When ZnSiCl6 (space group No. 148) is calculated with MACE-MPA-0 (machine-learned potential), the shear modulus (Hill average) is 10.28 GPa, the Young's modulus (Hill average) is 27.05 GPa, the elastic constant C11 is 33.65 GPa, the elastic constant C12 is 11.87 GPa, the elastic constant C13 is 18.74 GPa and the elastic constant C33 is 71.37 GPa.
We ran PBEsol on InAlN2 (space group No. 156) and found that its electron effective mass is 0.12 m_e.
When cubic CsPbBr3 (space group Pm-3m) (-3% uniaxial strain along [110]) is calculated with LDA (remark: doubtful: the result may have an error that comes from the set-up or the analysis), the electron effective mass is 0.19 m_e.
When Sn7Si (space group No. 8) (biaxially strained by -1.5% in the (001) plane) is calculated with PBEsol, the lattice constant a is 16.51 Å, the lattice constant b is 4.445 Å, the lattice constant c is 7.857 Å, the density is 5.547 g/cm³, the mean distance to the nearest neighbour is 2.702 Å and the shortest distance from Si to its first shell of neighbours is 2.620 Å.
When In6P5As (space group No. 146) is calculated with PBE, the density is 4.719 g/cm³, the mean distance to the nearest neighbour is 2.586 Å, the lattice constant a is 7.330 Å, the lattice constant c is 20.84 Å and the mean distance from the In site to its 4 nearest neighbours is 2.596 Å.
When GeCTe4 (space group No. 5) (at 1 gigapascals) is calculated with r²SCAN, the calculated smallest direct gap is 0.523 eV.
We ran SevenNet-0 (machine-learned potential) on wurtzite CdS (biaxially strained by +0.8% in the (0001) plane) and found that its volume is 26.5 Å³/atom. As measured, unstrained CdS (P63mc) has a volume of 25.12 Å³/atom (diffraction).
When an ultrathin sheet of CrOBr is calculated with r²SCAN, the electron affinity is 4.62 eV.
We ran rigid-ion Morse (force field) on CoFe2O4 (space group Fd-3m) (-1% biaxial strain in the (001) plane) and found that its energy relative to the unstrained cell is 1.416 meV/atom and its mean in-plane stress, positive in tension is -2.232 GPa.
When SrAgAs (space group P63/mmc) (+2.4% uniaxial strain along [1-100]) is calculated with r²SCAN (remark: without LO-TO splitting), the highest zone-center phonon is 170 cm-1.
When HfTiO4 (space group No. 8) (-1% strain applied along the [010] axis) is calculated with PBE, the lattice constant a is 12.93 Å, the lattice constant b is 3.856 Å, the lattice constant c is 6.835 Å, the density is 5.933 g/cm³, the mean distance to the nearest neighbour is 1.913 Å and the shortest distance from O to its first shell of neighbours is 1.738 Å. Experiment gives unstrained HfTiO4 (Pbcn) a density of 7.21 g/cm³.
We ran PBEsol on Zr6FeTe2 (space group No. 189) (-3% strain applied along the [1-100] axis) and found that its density of states within about 0.2 eV of the Fermi level is 0.919 states/eV per atom and its energy relative to the unstrained cell is 9.761 meV/atom.
When α-quartz SiO2 (space group No. 154) (at 5 gigapascals) is calculated with r²SCAN (remark: doubtful: it includes the strain energy of another functional's geometry), the enthalpy relative to the P6222 structure is -51.06 meV/atom.
We ran PBE+D3 on Cd5Pb3Te8 (space group No. 8) and found that its hole mass (harmonic mean over directions) is 0.571 m_e.
When Al3AsS3 (space group R3m) is calculated with MACE-MPA-0 (machine-learned potential), the elastic constant C44 is 18.13 GPa, the Poisson's ratio (Hill average) is 0.323, the longitudinal speed of sound in a polycrystal is 4.303 km/s, the transverse speed of sound in a polycrystal is 2.199 km/s and the elastic Debye temperature is 268.1 K.
We ran CHGNet 0.3.0 (machine-learned potential) on MgCdZnO3 (space group No. 156) (uniaxially strained by +1.5% along [1-100], zero transverse strain) and found that its lowest optical phonon at the zone centre (negative if imaginary) is 28.64 cm⁻¹.
When Pb2ZrSnO6 (space group No. 38) ((100) biaxial strain, ε∥ = -3%, ε⊥ = 0) is calculated with PBEsol, the hole mass (harmonic mean over directions) is 0.606 m_e, the energy relative to the unstrained cell is 29.41 meV/atom and the mean in-plane stress, positive in tension is -11.65 GPa.
When CdSn2ZnO4 (space group No. 44) (at 6 gigapascals) is calculated with r2SCAN+rVV10, the calculated smallest direct gap is 1.069 eV.
We ran r²SCAN on sinoite (Si2N2O) ((010) biaxial strain, ε∥ = -3%, ε⊥ = 0) (remark: without LO-TO splitting) and found that its highest zone-center phonon is 1113 cm-1.
We ran HSE06@PBE on SiGe (space group No. 9) and found that its calculated band gap is 1.04 eV. In experiments on Si0.5Ge0.5 (alloy, amorphous), the optical gap is 1.45 eV (film, hydrogenated a-Si,Ge:H, about 50 at.% Ge, glow discharge, Tauc plot).
We ran PBE on Hf2SnGeO8 (space group Immm) (-2.4% biaxial strain in the (001) plane, other dimensions held) and found that its mean distance to the nearest neighbour is 1.956 Å, its shortest distance from Sn to its first shell of neighbours is 1.986 Å and its longest distance from Sn to its first shell of neighbours is 2.092 Å.
We ran PET-OMat-S+D3(BJ) (machine-learned potential) on KCoO2 (space group No. 67) (biaxially strained by +2% in the (001) plane) and found that its energy relative to the unstrained cell is 6.529 meV/atom and its mean in-plane stress, positive in tension is 3.584 GPa.
We ran PBEsol on W4Mo3 (space group No. 42) and found that its lattice constant a is 3.145 Å, its lattice constant b is 4.448 Å, its lattice constant c is 31.17 Å, its density is 15.59 g/cm³, its mean distance to the nearest neighbour is 2.721 Å and its shortest distance from W to its first shell of neighbours is 2.721 Å.
We ran HSE06@PBE on KAg2PS4 (space group No. 121) (at 6 gigapascals) and found that its calculated smallest direct gap is 2.002 eV.
We ran PBE on cubic Laves phase CaRh2 (remark: without LO-TO splitting) and found that its highest zone-center phonon is 251 cm-1.
When Li2AgF4 (space group No. 65) is calculated with SevenNet-0 (machine-learned potential), the lowest optical phonon at the zone centre (negative if imaginary) is -68.87 cm⁻¹.
We ran r²SCAN on AgCd2CCl (space group No. 25) (chemically ordered, Pmm2) and found that its volume is 18.4 Å³/atom.
We ran r2SCAN+rVV10 on EuGeN2 (space group No. 156) (remark: doubtful: it includes the strain energy of another functional's geometry) and found that its formation energy is -0.49 eV/atom.
When Ga3AlAs4 (space group No. 156) (-0.75% strain applied along the [0001] axis) is calculated with GFN1-xTB (tight binding), the energy relative to the unstrained cell is 0.428 meV/atom and the uniaxial stress, positive in tension is -0.788 GPa.
When TiVC2 (space group No. 123) is calculated with PBE, the volume is 9.5 Å³/atom.
When VWO5 (space group Pmn21) (-2.4% biaxial strain in the (001) plane) is calculated with PBEsol, the magnetic moment is 0.10 μB/atom.
We ran r²SCAN on B1 FeO (biaxially strained by +0.8% in the (111) plane) and found that its volume is 9.8 Å³/atom. Experiment gives unstrained FeO (Fm-3m) a volume of 10.12 Å³/atom (298 K, diffraction).